Computed values

At the r²SCAN level, ordered PbS₀.₄Se₀.₆ in R3m shows a hole mass (harmonic mean over directions) of 0.692 m_e. According to r²SCAN+D4, InSbSe₃ in Cmc2₁ (+3% [100] uniaxial strain) has a theoretical smallest direct gap of 1.063 eV. Measurements on unstrained InSbSe3 (Pnma) find a band gap of 0.92 eV (optical measurement).